We ran r²SCAN+rVV10 on tetragonal Sc₅Co₄Ni [P4/mmm] and found that its V/N is 15 Å3/atom.

When MoGa2Al [I4/mmm] is calculated with r²SCAN+SOC, the V/N is 15 Å3/atom.

We ran AM05 on Zr2Si [I4/mcm] (+1.6% biaxial strain in the (001) plane) and found that its V/N is 19 Å3/atom. Experimentally, unstrained Zr2Si (I4/mcm) has a volume of 19.29 Å³/atom (diffraction).

We ran PBEsol on cubic Y₂AuAg [Fm3̄m] and found that its V/N is 23 Å3/atom.

When WIr2Cu [I4/mmm] is calculated with PBEsol, the V/N is 14 Å3/atom.

We ran PET-OMat-S (machine-learned potential) on monoclinic Pb₂SiGe₃ [Cm] (external pressure of 6 GPa) and found that its V/N is 26 Å3/atom.

We ran HSE06+D3 on orthorhombic AuC₂N₃ [Cmcm] and found that its V/N is 15 Å3/atom.

When orthorhombic Ru₃NiAl₄ [Pmmm] is calculated with MACE-MPA-0 (machine-learned potential), the V/N is 13 Å3/atom.

When monoclinic HfCdGa₂ [C2/m] is calculated with r²SCAN+D3(BJ)-ATM, the V/N is 18 Å3/atom.

When tetragonal In₂GaAsSb₂ [P4̄m2] (external pressure of 4 GPa) is calculated with r2SCAN, the V/N is 29 Å3/atom.

When tetragonal BaSrPt [I4mm] is calculated with r²SCAN+rVV10, the V/N is 36 Å3/atom.

When trigonal HfZr₄S₃Se₇ [P3m1] (+1% [112̄0] uniaxial strain) is calculated with r²SCAN+rVV10, the V/N is 25 Å3/atom.

We ran PBEsol on orthorhombic RhNiAl₂ [Pmma] and found that its V/N is 13 Å3/atom.

When trigonal Pb₄CdSnSe₆ [P3̄m1] is calculated with N12, the V/N is 27 Å3/atom.

When tetragonal Pt₃Ni₂Au [P4/mmm] (external pressure of 5 GPa) is calculated with AM05, the V/N is 14 Å3/atom.

We ran PET-OMat-S (machine-learned potential) on rhombohedral KNbO₂ [R3m] and found that its V/N is 13 Å3/atom.

When TiPdGe [F-43m] is calculated with AM05, the V/N is 17 Å3/atom. Experiment gives TiPdGe (P-62m) a volume of 15.52 Å³/atom (293 K, diffraction).

When tetragonal AlB₃N₄ [P4̄m2] (external pressure of 12 GPa) is calculated with BLYP, the V/N is 7 Å3/atom.

We ran r²SCAN+SOC on trigonal Nb₂WRuC₄ [P3m1] and found that its V/N is 11 Å3/atom.

We ran PBEsol on tetragonal TaGeAs [I4mm] and found that its V/N is 16 Å3/atom.

When hexagonal YAl₂ [P6/mmm] ((0001) in-plane biaxial strain of +2%) is calculated with MS-B86bl, the V/N is 22 Å3/atom.

We ran LDA on β-V2O5 [P21/m] and found that its V/N is 11 Å3/atom. Measurements on V2O5 (Pmmn) find a volume of 12.91 Å³/atom (diffraction).

We ran PET-MAD-S 1.6 (machine-learned potential) on ZrRu2Si [Fm-3m] and found that its V/N is 15 Å3/atom.

When rhombohedral Ta₂W₄Mo [R3̄m] is calculated with HSE06, the V/N is 16 Å3/atom.

We ran HSE06 on hexagonal LuTiAl₆ [P6̄m2] and found that its V/N is 17 Å3/atom.

We ran LDA on SrOs2O6 [P-31m] (+1% biaxial strain in the (0001) plane) and found that its V/N is 13 Å3/atom.

We ran r²SCAN+SOC on Ca4N4SeS [C2] and found that its V/N is 18 Å3/atom.

When rhombohedral Al₅PAs₄ [R3m] is calculated with HSE06, the V/N is 22 Å3/atom.

When SrCaGe2TeS3 [Pm] is calculated with PBEsol, the V/N is 25 Å3/atom.

When Ca2ZnO3 [Immm] is calculated with BEEF-vdW, the V/N is 14 Å3/atom.

When orthorhombic BaCaIr₂Ge₆ [Amm2] is calculated with HSEsol+SOC, the V/N is 20 Å3/atom.

We ran optPBE-vdW on trigonal In₆NP₂As₃ [P3m1] and found that its V/N is 27 Å3/atom.